DFT results

InBSb2 [P-4m2] / DFT (LDA) / electronic DOS in a window of about ±0.2 eV centered on the Fermi energy 0.107 states/eV per atom / Voigt–Reuss–Hill shear modulus 31.97 GPa / Young's modulus (Voigt–Reuss–Hill average) 82.54 GPa / elastic constant C11 104.5 GPa / elastic constant C12 35.36 GPa / elastic constant C13 49.89 GPa
SrSnTi2Se6 [P4/mmm], under 6 GPa pressure / DFT-PBEsol (remark: doubtful) / electronic DOS in a window of about ±0.2 eV centered on the Fermi energy 0.351 states/eV per atom
NiRu [P4/mmm], on the lattice of NiFe / DFT-r2SCAN / electronic DOS in a window of about ±0.2 eV centered on the Fermi energy 1.074 states/eV per atom / mean Fermi velocity ⟨v_F⟩ 4.584 10⁵ m/s / maximum local spin moment 0.000 μB
MoSi4C5 [P3m1], ε_[0001] = -1.5%, uniaxial / GFN1-xTB (tight binding) / electronic DOS in a window of about ±0.2 eV centered on the Fermi energy 0.231 states/eV per atom / total energy per atom referenced to zero strain 2.352 meV per atom / uniaxial stress σ (positive in tension) -4.911 GPa
cubic SrRuO3 / DFT-PBE / electronic DOS in a window of about ±0.2 eV centered on the Fermi energy 0.507 states/eV per atom / DOS spin polarization near E_F 3.17 % / maximum local spin moment 0.979 μB [observed: SrRuO3 (perovskite, Pnma): ordered moment = 1.4 μB (for Ru, neutron diffraction)]
Co [Fm-3m] / DFT-r2SCAN / electronic DOS in a window of about ±0.2 eV centered on the Fermi energy 0.662 states/eV per atom / mean Fermi velocity ⟨v_F⟩ 5.408 10⁵ m/s / DOS spin polarization near E_F -60.76 % / maximum local spin moment 1.968 μB [observed: Co (cubic close-packed (fcc), nanocrystalline, Fm-3m): ordered moment = 1.8 μB (film, 21.6 nm, for Co, 300 K, SQUID magnetometry)]
ordered PtGe0.25Si0.75 [R3m] / WC / electronic DOS in a window of about ±0.2 eV centered on the Fermi energy 0.235 states/eV per atom
ordered Ta0.5Nb0.5As0.25P0.75 [C2], uniaxial ε_[100] = +2%, ε_⊥ = 0 / DFT (LDA) (remark: doubtful) / electronic DOS in a window of about ±0.2 eV centered on the Fermi energy 0.107 states/eV per atom
C3Si7 [R3m] / DFT-r2SCAN / electronic DOS in a window of about ±0.2 eV centered on the Fermi energy 0.157 states/eV per atom
Ni2AgSn [F-43m] / DFT (LDA) / electronic DOS in a window of about ±0.2 eV centered on the Fermi energy 0.553 states/eV per atom / mean Fermi velocity ⟨v_F⟩ 6.299 10⁵ m/s
Hf2AlN3 [Immm], under 12 GPa pressure / revPBE / electronic DOS in a window of about ±0.2 eV centered on the Fermi energy 0.223 states/eV per atom
Zn3Ge2 [P4/mbm] / DFT (LDA) / electronic DOS in a window of about ±0.2 eV centered on the Fermi energy 0.356 states/eV per atom
ordered Ta0.5Nb0.5As0.5P0.5 [Imm2], -1.2% equibiaxial strain in (010) / SCAN / electronic DOS in a window of about ±0.2 eV centered on the Fermi energy 0.149 states/eV per atom / total energy per atom referenced to zero strain 4.265 meV per atom / average in-plane stress (σ_xx + σ_yy)/2 (tensile > 0) -3.515 GPa
CoNiSi2 [P2_1], ε_[001] = +3%, uniaxial / DFT-PBEsol / electronic DOS in a window of about ±0.2 eV centered on the Fermi energy 0.407 states/eV per atom
Pt3Cd3Sn2 [Pmm2] / revPBE / electronic DOS in a window of about ±0.2 eV centered on the Fermi energy 0.368 states/eV per atom
ZnGeAs2 [R3m] / DFT (LDA) / electronic DOS in a window of about ±0.2 eV centered on the Fermi energy 0.154 states/eV per atom / mean Fermi velocity ⟨v_F⟩ 5.075 10⁵ m/s / structural energy difference relative to the I-42d form 58.24 meV per atom
SnPtTe4 [P2/m], +2.4% uniaxial strain along [010], other dimensions held / LAK / electronic DOS in a window of about ±0.2 eV centered on the Fermi energy 0.319 states/eV per atom
trigonal BaSi2, under 2 GPa pressure / DFT-PBEsol / electronic DOS in a window of about ±0.2 eV centered on the Fermi energy 0.379 states/eV per atom
LiMg2 [P-3m1], ε_[11-20] = +2.25%, uniaxial / DFT-PBE / electronic DOS in a window of about ±0.2 eV centered on the Fermi energy 0.406 states/eV per atom
PtPdSi2 [Pmn21] / RPBE / electronic DOS in a window of about ±0.2 eV centered on the Fermi energy 0.272 states/eV per atom
rock-salt TaC [Fm-3m] / RPBE / electronic DOS in a window of about ±0.2 eV centered on the Fermi energy 0.322 states/eV per atom / mean Fermi velocity ⟨v_F⟩ 9.457 10⁵ m/s
ordered Nb0.5Ta0.5 [Cmmm] / RPBE / electronic DOS in a window of about ±0.2 eV centered on the Fermi energy 1.363 states/eV per atom / mean Fermi velocity ⟨v_F⟩ 5.487 10⁵ m/s
B2 RhFe [Pm-3m] / DFT-PBE / electronic DOS in a window of about ±0.2 eV centered on the Fermi energy 1.004 states/eV per atom / mean Fermi velocity ⟨v_F⟩ 3.038 10⁵ m/s / DOS spin polarization near E_F -74.38 % / maximum local spin moment 3.176 μB [observed: ordered moment = 3.3 μB (for Fe, neutron diffraction)]
tetragonal Mn2Sb [P4/nmm] / vdW-DF-cx (remark: not the ground state) / electronic DOS in a window of about ±0.2 eV centered on the Fermi energy 0.875 states/eV per atom / DOS spin polarization near E_F -16.76 % / maximum local spin moment 3.763 μB [observed: ordered moment = 2.13 μB (Cu2Sb type, for Mn, site M(I))]
PbGe [I-4m2], on the lattice of SnGe / DFT-PBE / electronic DOS in a window of about ±0.2 eV centered on the Fermi energy 0.436 states/eV per atom / mean Fermi velocity ⟨v_F⟩ 12.66 10⁵ m/s
W3Re [P2/m], +2% equibiaxial strain in (001) / DFT-r2SCAN / electronic DOS in a window of about ±0.2 eV centered on the Fermi energy 0.650 states/eV per atom / mean Fermi velocity ⟨v_F⟩ 6.378 10⁵ m/s
MgGa2O4 [I4/mmm] / r2SCAN+rVV10 (remark: doubtful) / electronic DOS in a window of about ±0.2 eV centered on the Fermi energy 0.132 states/eV per atom
Pt3SSe5 [P3m1], (0001) in-plane biaxial strain of +2%, no out-of-plane cell relaxation / rVV10 / electronic DOS in a window of about ±0.2 eV centered on the Fermi energy 0.220 states/eV per atom
CuInO2 [P4mm], under 4 GPa pressure / PBE+D3(BJ) (remark: doubtful) / electronic DOS in a window of about ±0.2 eV centered on the Fermi energy 0.278 states/eV per atom / mean Fermi velocity ⟨v_F⟩ 6.002 10⁵ m/s
TaIr [P4/mmm] / DFT-r2SCAN / electronic DOS in a window of about ±0.2 eV centered on the Fermi energy 0.696 states/eV per atom / mean Fermi velocity ⟨v_F⟩ 6.631 10⁵ m/s
TaMoN [R3m] / DFT-PBE / electronic DOS in a window of about ±0.2 eV centered on the Fermi energy 0.619 states/eV per atom / mean Fermi velocity ⟨v_F⟩ 3.851 10⁵ m/s / Voigt–Reuss–Hill shear modulus 73.01 GPa / Young's modulus (Voigt–Reuss–Hill average) 201.6 GPa / elastic constant C11 379.7 GPa / elastic constant C12 218.6 GPa
ZrGe2 [Cmcm], +3.6% uniaxial strain along [100] / DFT-PBEsol / electronic DOS in a window of about ±0.2 eV centered on the Fermi energy 0.271 states/eV per atom / total energy per atom referenced to zero strain 10.70 meV per atom / uniaxial stress σ (positive in tension) 5.392 GPa